Simulation summary

- TiTe₂ (P6₃/mmc): r2SCAN+D3(BJ) lattice constant a 3.749 Å, lattice constant c 13.72 Å, density 6.029 g/cm³, mean distance to the nearest neighbour 2.786 Å [experimental value: TiTe2 (hexagonal, P-3m1): density = 6.34 g/cm³]
- Bi₄Ga₄CdSe (R3m): r2SCAN lattice constant a 4.474 Å, lattice constant c 54.47 Å, density 6.891 g/cm³, mean distance to the nearest neighbour 2.685 Å, shortest distance from Se to its first shell of neighbours 2.464 Å, longest distance from Se to its first shell of neighbours 2.741 Å
- In₄AuIrCaSr (P1), biaxial ε∥ = -1%, (001) plane: r2SCAN lattice constant a 5.806 Å, lattice constant b 8.545 Å, lattice constant c 9.121 Å, density 8.537 g/cm³, mean distance to the nearest neighbour 2.841 Å, shortest distance from Sr to its first shell of neighbours 3.046 Å
- TaNb3As2P2 (C2), +3% biaxial strain in the (001) plane: r2SCAN lattice constant a 4.942 Å, lattice constant b 11.95 Å, lattice constant c 4.739 Å, density 7.966 g/cm³, mean distance to the nearest neighbour 2.567 Å, shortest distance from P to its first shell of neighbours 2.551 Å
- Al3PtCu (R3m), at 2.5 GPa: r2SCAN lattice constant a 2.845 Å, lattice constant c 30.64 Å, density 7.876 g/cm³, mean distance to the nearest neighbour 2.574 Å, mean distance from the Al site to its 12 nearest neighbours 2.746 Å
- ZnBiPTe (R3̄m): HSE06+D3 lattice constant a 4.132 Å, lattice constant c 41.79 Å, density 6.982 g/cm³, mean distance to the nearest neighbour 2.733 Å, shortest distance from Bi to its first shell of neighbours 2.985 Å, longest distance from Bi to its first shell of neighbours 3.070 Å
- Ga₄CuNi₅ (P4/mmm): r2SCAN lattice constant a 2.880 Å, lattice constant c 14.13 Å, density 9.014 g/cm³, mean distance to the nearest neighbour 2.469 Å
- Al₃Pd₇ (C2/m), biaxial ε∥ = -1.6%, (010) plane: r2SCAN lattice constant a 13.38 Å, lattice constant b 4.129 Å, lattice constant c 5.328 Å, density 9.640 g/cm³, mean distance to the nearest neighbour 2.525 Å, shortest distance from Al to its first shell of neighbours 2.504 Å
- MnFePtNi5 (Amm2), +2% uniaxial strain along [100]: PBEsol lattice constant a 3.632 Å, lattice constant b 7.111 Å, lattice constant c 7.111 Å, density 10.84 g/cm³, mean distance to the nearest neighbour 2.460 Å, shortest distance from Pt to its first shell of neighbours 2.500 Å
- AlAgBaF₆ (P312): r2SCAN lattice constant a 5.730 Å, lattice constant c 5.118 Å, density 4.407 g/cm³, mean distance to the nearest neighbour 1.972 Å, shortest distance from F to its first shell of neighbours 1.817 Å, longest distance from F to its first shell of neighbours 1.817 Å
- MoNb₂As₆ (C222): r2SCAN lattice constant a 4.814 Å, lattice constant b 8.320 Å, lattice constant c 7.777 Å, density 7.797 g/cm³, mean distance to the nearest neighbour 2.624 Å
- Sr2Bi2O2Se3 (C2/m), at 4 GPa: HSE06 lattice constant a 13.15 Å, lattice constant b 4.015 Å, lattice constant c 9.270 Å, density 6.944 g/cm³, mean distance to the nearest neighbour 2.419 Å, shortest distance from Sr to its first shell of neighbours 2.434 Å
- Hf₂Se₃ (R3̄): r2SCAN lattice constant a 6.475 Å, lattice constant c 18.84 Å, density 8.651 g/cm³, mean distance to the nearest neighbour 2.680 Å
- IrCr₂ (Cmcm), biaxial ε∥ = +1.5%, (001) plane: r2SCAN lattice constant a 2.709 Å, lattice constant b 13.97 Å, lattice constant c 4.041 Å, density 12.87 g/cm³, mean distance to the nearest neighbour 2.503 Å, shortest distance from Cr to its first shell of neighbours 2.451 Å
- C₄H₅N₃O₂ (P1), at 1 GPa: r2SCAN+D3(BJ) lattice constant a 3.815 Å, lattice constant b 5.561 Å, lattice constant c 5.982 Å, density 1.720 g/cm³, mean distance to the nearest neighbour 1.170 Å, shortest distance from N to its first shell of neighbours 1.231 Å [experimental value: C4H5N3O2 (P1): a = 3.898, b = 5.723, c = 6.267 Å (single crystal, 104.8 K, single-crystal X-ray diffraction, on the paper's own axes)]
- TaMoTiC₃ (P3m1), -3% [0001] uniaxial strain: r2SCAN lattice constant a 3.131 Å, lattice constant c 7.365 Å, density 9.584 g/cm³, mean distance to the nearest neighbour 2.177 Å, shortest distance from Mo to its first shell of neighbours 2.178 Å, longest distance from Mo to its first shell of neighbours 2.191 Å
- Ruddlesden–Popper V₂Sr₃O₇ (I4/mmm), at 3 GPa: r2SCAN lattice constant a 3.826 Å, lattice constant c 20.03 Å, density 5.399 g/cm³, mean distance to the nearest neighbour 2.076 Å, shortest distance from Sr to its first shell of neighbours 2.468 Å, longest distance from Sr to its first shell of neighbours 2.711 Å [experimental value: V2Sr3O7 (I4/mmm) at ambient pressure: a = 3.839, c = 20.262 Å (single crystal, single-crystal diffraction)]
- Cr₂Ba₃O₈ (R3̄m): r2SCAN lattice constant a 5.743 Å, lattice constant c 21.38 Å, density 5.253 g/cm³, mean distance to the nearest neighbour 1.919 Å, shortest distance from Ba to its first shell of neighbours 2.618 Å, longest distance from Ba to its first shell of neighbours 2.926 Å [experimental value: a = 5.757, c = 21.388 Å (diffraction), density = 5.25 g/cm³ (hexagonal, 298 K)]
- TaNaO₃ (Pnma), at 3 GPa: PBEsol lattice constant a 5.110 Å, lattice constant b 10.38 Å, lattice constant c 4.659 Å, density 6.768 g/cm³, mean distance to the nearest neighbour 1.991 Å [experimental value: TaNaO3 (perovskite type, Pnma) at ambient pressure: density = 7.119 g/cm³ (X-ray cell volume); TaNaO3 (perovskite, Pnma): a = 3.881 Å (pseudocubic one-formula cell, on the paper's own axes)]
- Ge3Cl2Br4 (P-3m1), +3.6% biaxial strain in the (0001) plane: r2SCAN+rVV10 lattice constant a 4.095 Å, lattice constant c 17.82 Å, density 3.904 g/cm³, mean distance to the nearest neighbour 2.780 Å, shortest distance from Ge to its first shell of neighbours 2.713 Å, longest distance from Ge to its first shell of neighbours 2.837 Å
- Al₅PdY (P4/mmm): PBEsol lattice constant a 4.285 Å, lattice constant c 6.854 Å, density 4.358 g/cm³, mean distance to the nearest neighbour 2.667 Å
- Ga₂PtSrSi (I4mm), at 2.5 GPa: r2SCAN lattice constant a 4.266 Å, lattice constant c 10.58 Å, density 7.767 g/cm³, mean distance to the nearest neighbour 2.595 Å, shortest distance from Si to its first shell of neighbours 2.374 Å, longest distance from Si to its first shell of neighbours 2.649 Å
- alpha-NaN₃: PBEsol (remark: doubtful) lattice constant a 6.239 Å, lattice constant c 5.346 Å [experimental value: a = 6.211, b = 3.658, c = 5.323 Å (on the paper's own axes)]
- Hf2Ag2ZnF14 (C2/m), at 2.5 GPa: r2SCAN lattice constant a 8.607 Å, lattice constant b 6.575 Å, lattice constant c 9.004 Å, density 5.899 g/cm³, mean distance to the nearest neighbour 2.013 Å, shortest distance from F to its first shell of neighbours 1.986 Å
- CuNa₅N₂ (I4/mmm): r2SCAN lattice constant a 6.710 Å, lattice constant c 8.165 Å, density 1.865 g/cm³, mean distance to the nearest neighbour 2.162 Å, shortest distance from Na to its first shell of neighbours 2.238 Å, longest distance from Na to its first shell of neighbours 2.381 Å
- FeWTa₂ (P4/mmm), ferromagnetic order: PBEsol lattice constant a 3.144 Å, lattice constant c 6.193 Å, density 16.32 g/cm³, mean distance to the nearest neighbour 2.693 Å
- Cu₅Ti (F4̄3m): r2SCAN lattice constant a 6.693 Å, density 8.099 g/cm³, mean distance to the nearest neighbour 2.498 Å, shortest distance from Ti to its first shell of neighbours 2.776 Å, longest distance from Ti to its first shell of neighbours 2.898 Å
- HgSnS (P3m1): r2SCAN lattice constant a 4.100 Å, density 7.058 g/cm³, mean distance to the nearest neighbour 2.858 Å
- NiPt₃MnFe (P4mm), at 4 GPa: PBEsol (remark: not the ground state) lattice constant a 2.674 Å, lattice constant c 10.91 Å, density 16.07 g/cm³, mean distance to the nearest neighbour 2.616 Å, shortest distance from Fe to its first shell of neighbours 2.617 Å, longest distance from Fe to its first shell of neighbours 2.674 Å
- Ta2MoO8 (Cmm2): r2SCAN lattice constant a 3.792 Å, lattice constant b 20.65 Å, lattice constant c 3.896 Å, density 6.379 g/cm³, mean distance to the nearest neighbour 1.878 Å, shortest distance from Mo to its first shell of neighbours 1.716 Å
- Na12Li2Mn2O9 (P-3): PBE+U lattice constant a 6.599 Å, lattice constant c 9.374 Å
- VMoNi8 (P4/m): r2SCAN lattice constant a 5.631 Å, lattice constant c 3.486 Å, density 9.259 g/cm³, mean distance to the nearest neighbour 2.474 Å, shortest distance from Ni to its first shell of neighbours 2.469 Å, longest distance from Ni to its first shell of neighbours 2.549 Å